[DFT-PBE] tetragonal PtLa2O4 (I4/mmm) (remark: doubtful: it includes the strain energy of another functional's geometry): ΔE_f = -2.32 eV/atom
[DFT-PBE] tetragonal ordered SnS0.2Te0.8 (I4/mmm), +1% isotropic strain within the (001) plane: lattice constant a = 4.518 Å, cell length c = 31.42 Å, crystallographic density D_x = 5.883 g cm⁻³, mean nearest-neighbour distance = 3.065 Å, smallest first-neighbour distance of tellurium = 3.119 Å, relative change in the (001) interplanar spacing = -0.100 %
[non-SCC DFTB (tight binding)] α-cristobalite SiO2 (P4_32_12), at 10 GPa (remark: doubtful: it relaxed to a cell whose proportions differ from the given one's by over 8%): volume per atom = 9.7 Å3/atom; vs expt.: SiO2 (P41212) at ambient pressure: volume = 14.40 Å³/atom (338 K, diffraction)
[PET-MAD-S 1.6+D3(BJ) (machine-learned potential)] Mo2Se3Te (P3m1), +1.6% biaxial strain in the (0001) plane: volume per atom = 22.3 Å3/atom
[PBE0] tetragonal PbTl4Te3 (I4/mcm), +0.75% isotropic strain within the (001) plane: calculated energy band gap = 1.16 eV; vs expt.: unstrained PbTl4Te3 (tetragonal, I4/mcm): band gap = 0.19 eV (single crystal, ellipsometry / UV-vis diffuse reflectance)
[HSE06@PBE] monoclinic ordered In0.25Al0.75N (Cm), uniaxially strained by +1% along [001], zero transverse strain: calculated energy band gap = 3.41 eV
[DFT-PBE] tetragonal CuCa2AsO4 (P4/mmm): ΔE_f = -1.70 eV/atom
[DFT-PBEsol] tetragonal Pt6FeMn (P4/mmm), +1.5% isotropic strain within the (100) plane: net magnetization = 1.08 μB/atom
[DFT-PBE] monoclinic Al6P2As3Sb (Cm), ε_[001] = +1.6%, uniaxial (remark: doubtful): m_e* = 0.16 m_0
[DFT-PBE] orthorhombic Co2CTe (Pmn2_1): electronic density of states near the Fermi level (within about 0.2 eV) = 0.643 states/eV per atom
[PW91] delta′-NbN (remark: doubtful: it includes the strain energy of another functional's geometry): ΔE_f = -1.18 eV/atom; vs expt.: NbN (phase not stated): formation enthalpy = -56.2 kcal/mol (298 K)
[DFT-PBEsol] rhombohedral TiMg2GeO6 (R3): hole effective mass (harmonic mean over directions) = 1.541 m_0
[DFT-PBE] 3C-SiC (F-43m), -0.5% isotropic strain within the (001) plane (remark: without LO-TO splitting): highest phonon wavenumber at q = 0 (without LO–TO splitting) = 782 cm⁻¹; vs expt.: unstrained SiC (3C (zinc blende), F-43m): highest zone-centre phonon = 797.5 cm⁻¹ (292 K, FTIR reflectance)
[DFT (LDA)] cubic ordered Ta0.5Nb0.5C (Fd-3m): crystallographic density D_x = 11.40 g cm⁻³, mean nearest-neighbour distance = 2.210 Å, lattice constant a = 8.855 Å
[DFT-PBE] monoclinic NbTa2Hf3C6 (C2/m), +2% isotropic strain within the (001) plane: volume per atom = 12.2 Å3/atom
[DFT-PBE] CrN (I4/mmm), at 2.5 GPa: net magnetization = 0.00 μB/atom
[r²SCAN+D3(BJ)] monoclinic Pt4SSe4Te3 (Cm): electronic density of states near the Fermi level (within about 0.4 eV) = 0.260 states/eV per atom
[PBE+D3(BJ)] trigonal MoNbS3Se (P3m1), +2.4% isotropic strain within the (0001) plane: electronic density of states near the Fermi level (within about 0.2 eV) = 0.470 states/eV per atom, strain energy = 14.86 meV/atom, mean in-plane stress (negative in compression) = 5.383 GPa
[SevenNet-l3i5 (machine-learned potential)] rhombohedral CsGeCl3 (R3m), -1.5% biaxial strain in the (0001) plane: volume per atom = 34.1 Å3/atom
[PBE+SOC] In2GaP3 (Imm2), +1.5% uniaxial strain along [100], other dimensions held: m_e* = 0.08 m_0
[DFT-PBE] monoclinic Sn2Ge2SeTe3 (Cm), ε_[001] = +1.6%, uniaxial: strain energy = 0.495 meV/atom, longitudinal stress in uniaxial tension (+) or compression (−) = 0.274 GPa
[DFT-PBEsol] orthorhombic Ca2K2Cl5Br (Cmmm): crystallographic density D_x = 2.224 g cm⁻³, mean nearest-neighbour distance = 2.804 Å, lattice constant a = 10.63 Å, unit-cell edge length b = 11.03 Å, cell length c = 5.292 Å, K-site bond length averaged over the 12 nearest neighbours = 3.811 Å
[DFT (r2SCAN)] Li2AsCl (P-6m2), at 2 GPa (remark: doubtful): electronic density of states near the Fermi level (within about 0.2 eV) = 0.089 states/eV per atom
[DFT-PBEsol] monoclinic AlBNSb (Cm): volume per atom = 15.6 Å3/atom